[r2SCAN+D3(BJ)] C22H12N2O2S (P-1, no. 2), under 1 GPa: average volume per atom = 9 Å³ per atom [experiment: C22H12N2O2S (P-1) at ambient pressure: volume = 10.21 Å³/atom (173 K, diffraction)]
[r2SCAN] Li2Nb2Se3S (P3m1, no. 156) (remark: without LO-TO splitting): ω_max(Γ) = 422 cm-1
[r2SCAN+D3(BJ)] C6Cl2N2S4 (P21/c): shortest S–X distance (X in the first shell) = 1.627 angstrom, longest S bond length in the first coordination shell = 1.731 angstrom
[HSE06] LuBiO4 (P21/c, no. 14), +1% [001] uniaxial strain: calculated energy band gap = 2.4 eV